| Crystal | Space group | Case | Theory | Remark | Electron affinity [eV] | experimental value |
|---|---|---|---|---|---|---|
| HfSSe | #156 | two-dimensional (2D) nanosheet, 2-layer-thick film | LDA | - | 5.35 | - |
| GeSiCSn | #156 | (11-20) surface, film 7.5 angstroms in thickness | LDA | - | 4.69 | - |
| GaAl2N3 (gallium aluminum nitride) | - | (010) thin film, approx. thickness: 14 Å, orientation: {110} (parent cubic basis) | PBEsol | - | 3.36 | - |
| Bi2Te2Se | #166 | two-dimensional (2D) nanosheet, 2-layer-thick film | PBE+D4 | - | 4.46 | - |
| GeTe (germanium monotelluride) | - | (11-20) thin film, thickness ≈ 13 Å, Pb substituted for the outermost Ge | PBE | - | 3.65 | - |
| Cd2SeTe | #156 | (11-20) surface, film 6.7 angstroms in thickness | PBEsol | - | 3.89 | - |
| Li2GeO3 (lithium metagermanate) | #36 | (100) surface, film 14.5 angstroms in thickness | PBE | - | 2.61 | - |
| 4H-germanium | - | (0001) surface, film thickness: 19.7 Å, termination: H | r²SCAN+D3(BJ) | - | 4.02 | - |
| MgCdZn2O4 (magnesium cadmium zinc oxide) | #156 | (11-20) surface, film 8.4 angstroms in thickness | PBEsol+D3(BJ) | - | 4.41 | - |
| zincblende indium(III) arsenide | #216 | (110) surface, film 10.9 angstroms in thickness | HSE06+D3(BJ) | - | 4.07 | electron affinity = 4.9 eV (single crystal, (110) face, photoelectric threshold minus gap) |
| tetragonal hafnium dioxide | - | (100) surface, film 8.9 angstroms in thickness | r2SCAN | - | 1.56 | HfO2 (phase not stated): electron affinity = 2.5 eV |
| Ga2NP | P3m1 | (11-20) surface, 5.3 Å film | PBE | - | 4.31 | - |
| HfS3 (hafnium trisulfide) | #11 | two-dimensional (2D) nanosheet, 1L | LDA | - | 5.15 | - |
| In8Te4SeS3 | - | sheet | PBE+D3(BJ) | doubtful | 3.89 | - |
| phenacite-type germanium(IV) nitride | - | (0001) surface, film 7.8 angstroms in thickness | PBE | - | 5.31 | - |
| 3C-gallium(III) phosphide | - | (110) surface, film 7.8 angstroms in thickness | HSE06@PBE | - | 3.86 | electron affinity = 3.74 eV ((110) face, photoemission ionisation energy less the band gap) |
| GaS | R-3m | sheet, 1 layer | r²SCAN+D3(BJ) | - | 3.41 | - |
| AlGa2P2As | #8 | (010) surface, film 7.8 angstroms in thickness | PBEsol | - | 4.27 | - |
| Sb4S3Te3 | #8 | two-dimensional (2D) nanosheet, 1L | vdW-DF-C09 | doubtful | 4.09 | - |
| B1 zinc(II) oxide | - | (001) surface, film 10.7 angstroms in thickness | vdW-DF-cx | - | 3.90 | ZnO (P63mc): electron affinity = 4.3 eV |
| CdCl2 (cadmium(II) chloride) | - | antimony on the cadmium site (Sb_Cd) in a sheet, x_Sb = 14.3% | PBEsol | - | 3.86 | - |
| MgZn2O3 (magnesium zinc oxide) | #36 | (100) surface, film 9.7 angstroms in thickness | WC | - | 4.37 | - |
| BP | R-3m | (11-20) surface, 9.7 Å film | r²SCAN+D3(BJ)-ATM | - | 4.87 | - |
| CdMg3O4 (cadmium magnesium oxide) | #8 | (010) surface, film 8.4 angstroms in thickness | PBE | - | 3.61 | - |
| rhombohedral molybdenum(IV) sulfide | - | two-dimensional (2D) nanosheet, 2-layer-thick film | PBE+D3(BJ) | doubtful | 4.19 | MoS2 (P63/mmc): electron affinity = 4 eV |
| β-Si3N4 | P63/m | (0001) surface, 5.8 Å film | revPBE+D3 | - | 3.86 | Si3N4 (amorphous): electron affinity = 2 eV |
| wurtzite boron nitride | - | (10-10) surface, film 6.6 angstroms in thickness | RPBE | - | 1.14 | BN (cubic, F-43m): electron affinity = -0.3 eV |
| α-cristobalite silicon dioxide | #92 | (001) surface, film 8.9 angstroms in thickness | HSEsol | - | 4.11 | SiO2 (amorphous): electron affinity = 0.9 eV (300 K, approximate) |
| SnPtS4 | C2/m | sheet, 2 layers | MS2 | - | 4.91 | - |
| GaAlN2 (gallium aluminum nitride) | #156 | (11-20) surface, film 7.8 angstroms in thickness | HSE06@PBE | - | 3.02 | - |
| AgLiCl2 | R-3m | (10-10) surface, 5.4 Å film | PBEsol | - | 3.52 | - |
| Y2Hf2O7 (yttrium hafnate) | #12 | (010) surface, film 4.7 angstroms in thickness | r2SCAN | - | 1.56 | - |